First-principles data

Crystal	Space group	Case	Functional	Result	measured
HgSnSeTe	No. 186	-	LC-ωPBE	computed lowest direct band-gap energy E_dir 4.143 eV	-
Si	No. 12	-	r2SCAN	computed lowest direct band-gap energy E_dir 0.732 eV	Si (Fd-3m): smallest direct gap = 3.4 eV (298 K, at Γ)
ordered Al₀.₅Ga₀.₅Te	No. 8	-	PBEsol0	computed lowest direct band-gap energy E_dir 2.420 eV	-
NaBiTi₂O₆	No. 146	-	r2SCAN	computed lowest direct band-gap energy E_dir 3.124 eV	Bi0.5Na0.5TiO3 (rhombohedral perovskite, R3c): band gap = 3.3 eV
NaLiZnTe₂	No. 156	-	HSE06	computed lowest direct band-gap energy E_dir 1.775 eV; harmonic mean of the directional hole effective masses 0.445 m0	-
Zn2CdSnO4	Imm2	-	r²SCANh	computed lowest direct band-gap energy E_dir 2.316 eV	-
HP1-SiS₂	-	-	BEEF-vdW	computed lowest direct band-gap energy E_dir 3.591 eV	-
AgIrS2	P-3m1	-	HSE06	computed lowest direct band-gap energy E_dir 1.646 eV; C11 190.7 GPa; C12 78.46 GPa; C13 76.07 GPa; C33 113.4 GPa; C44 -2.49 GPa	-
N	No. 194	+2% biaxial strain in the (0001) plane, other dimensions held	LDA	computed lowest direct band-gap energy E_dir 6.413 eV	N2 (Pa-3): optical gap = 8.5 eV (film, 6 K, VUV absorption)
Ge₆SiO₈	No. 216	-	HSE06	computed lowest direct band-gap energy E_dir 3.686 eV	-
Rb₄HfS₄	No. 121	at 2 GPa	DSH	computed lowest direct band-gap energy E_dir 5.198 eV	-
C₃H₆N₆O₅	No. 14	-	DD-r²SCANH	computed lowest direct band-gap energy E_dir 4.945 eV	-
Ca6MoWO12	R-3	+2% uniaxial strain along [11-20]	r²SCAN0	computed lowest direct band-gap energy E_dir 5.142 eV	-
Mg₂LaTaO₆	No. 148	+2% uniaxial strain along [11-20]	HSE06	computed lowest direct band-gap energy E_dir 5.800 eV; E(ε) − E(0) 3.459 meV per atom; axial stress under uniaxial loading (tensile positive) 4.539 GPa	-
RbAuCl₄	No. 15	-	HSE06	computed lowest direct band-gap energy E_dir 3.276 eV	-
Rb2CaMn2Te4	C2/m	-	PBEsol	computed lowest direct band-gap energy E_dir 1.182 eV	-